Simulation summary

With HSE06@PBE, we obtain for BaZnSe2 (P3m1) a calculated bandgap energy of 1.3 eV. Calculations on O5TiW (I4mm) (at 3 gigapascals) with PBE yield a ΔV/V0 of -2.313 %. Calculations on O3SiZn (R32) with PBE yield a formation energy per atom of -2.0 eV atom⁻¹. In the lab, O3SiZn (phase not stated) shows a formation enthalpy of -1260 kJ/mol (298 K). Calculations on AlF5Mn (Cmcm) (ferromagnetic configuration) with mBJ yield a magnetic moment per atom of 0.7 Bohr magnetons per atom. Calculations on Se4TaW (P-6m2) with rev-vdW-DF2 yield an average volume per atom of 21 Å³/atom. Calculations on ErCoCuB2 (I-4m2) with PBEsol yield a formation energy per atom of -0.3 eV atom⁻¹. With PW91, we obtain for AlGa3P4 (Amm2) (biaxial ε∥ = +1%, (001) plane) an average volume per atom of 21 Å³/atom. Calculations on S3Se2Zn5 (Cm) (ε_[001] = +2%, uniaxial) with Stillinger-Weber (force field) yield a ΔE vs. the undeformed cell of 2.536 meV per atom and a σ_uniaxial (tensile > 0) of 1.939 GPa. With HSE06@PBE, we obtain for S3Se5W4 (P3m1) a calculated bandgap energy of 1.1 eV. Calculations on Si5Sn (P3m1) with GFN1-xTB (tight binding) (remark: without LO-TO splitting) yield a highest Γ-point phonon frequency of 468 cm-1. Calculations on B2O6ScY (R-3) (biaxial ε∥ = +2%, (0001) plane) with r2SCAN yield a calculated bandgap energy of 5.0 eV. With CHGNet 0.3.0 (machine-learned potential), we obtain for alpha′-CoFe (-3% uniaxial deformation along [110], cell otherwise fixed) (remark: without LO-TO splitting) a highest Γ-point phonon frequency of 186 cm-1. With BLYP, we obtain for HfO4Si (P2) an average volume per atom of 19 Å³/atom. In the lab, HfO4Si (I41/amd) shows a volume of 10.73 Å³/atom (diffraction). With r2SCAN, we obtain for Al5GaP6 (Pmm2) (remark: without LO-TO splitting) a highest Γ-point phonon frequency of 464 cm-1. Calculations on Ga4SnO8 (C2/m) with MACE-MPA-0 (machine-learned potential) yield a lowest zone-centre optic mode frequency (negative when imaginary) of 95.31 cm-1. With PBEsol, we obtain for HfS8Sn2Zr (C2/m) (ε_[010] = +0.5%, uniaxial) (remark: doubtful: the gap is so narrow that the bands may be inverted) a directionally averaged hole effective mass (harmonic mean) of 0.657 m_0. With r2SCAN, we obtain for K2NbO6V (Fm-3m) a ρ_calc of 4.475 g/cc, a mean NN distance of 2.077 angstrom, a cell length a of 7.787 angstrom and a mean distance d_avg of the 12 nearest atoms from the K site of 2.753 angstrom. With PET-OMat-S (machine-learned potential), we obtain for W5HfSi9 (Fmm2) a compression modulus of 201 GPa. Calculations on SSiZr (P4/nmm) with PW91 yield a lowest zone-centre optic mode frequency (negative when imaginary) of 129.3 cm-1. Calculations on O4TiW (I-4m2) (biaxial ε∥ = +1.5%, (001) plane) with r2SCAN yield an average volume per atom of 11 Å³/atom. With PBEsol, we obtain for Al3AuLa (I4mm) (at 6 gigapascals) an average volume per atom of 19 Å³/atom. Calculations on wurtzite-derived GeMgN2 with PET-OMat-S (machine-learned potential) yield an average volume per atom of 12 Å³/atom. Calculations on MoS8WZr2 (P3m1) (ε_[1-100] = -0.75%, uniaxial) with PBE+D3(BJ) (remark: doubtful) yield a near-Fermi-level density of states (DOS, window half-width ≈ 0.4 eV) of 0.157 states/eV per atom. With PBE, we obtain for Ge4HfNb (F222) (biaxial ε∥ = +1.5%, (001) plane) a cell length a of 5.239 angstrom, a b lattice parameter of 8.965 angstrom, a length of lattice vector c of 8.972 angstrom, a ρ_calc of 8.857 g/cc, a mean NN distance of 2.693 angstrom and a minimum first-shell distance around Ge of 2.682 angstrom. With r2SCAN, we obtain for LiBiTiSnO6 (R3) (+2.25% uniaxial strain along [11-20]) (remark: doubtful) a me* of 1.88 m_0. With GFN1-xTB (tight binding), we obtain for N4NbTi2V (Pmmm) (biaxial ε∥ = -1%, (001) plane) an average volume per atom of 8 Å³/atom. With PBEsol, we obtain for Al5N6Sc (P3m1) an ε(0) of 10. Calculations on Ge2O6TaTi (Fm-3m) (at 8 gigapascals) with SevenNet-l3i5 (machine-learned potential) yield an average volume per atom of 12 Å³/atom. Calculations on PbSi5C4Ge2 (Pmm2) with AM05 (remark: doubtful: the average over energy may be far from the value at the Fermi level itself, and can even change the other way) yield a near-Fermi-level density of states (DOS, window half-width ≈ 0.4 eV) of 0.153 states/eV per atom. With MACE-MPA-0 (machine-learned potential), we obtain for Ba2Cu2LaO8V (P4/mmm) a G_VRH of 55.27 GPa, an E_VRH of 140.8 GPa, a stiffness matrix element C11 of 223.1 GPa, a stiffness matrix element C12 of 106.2 GPa, a stiffness matrix element C13 of 56.91 GPa and a stiffness matrix element C33 of 117.2 GPa. Calculations on rock-salt SSr with PBE yield a calculated lowest direct band-gap energy E_dir of 3.011 eV. Measurements on SSr (Fm-3m) find a smallest direct gap of 4.83 eV (NaCl structure, 2 K, at X). Calculations on PbSeTeZn (R3m) with vdW-DF yield an average volume per atom of 32 Å³/atom.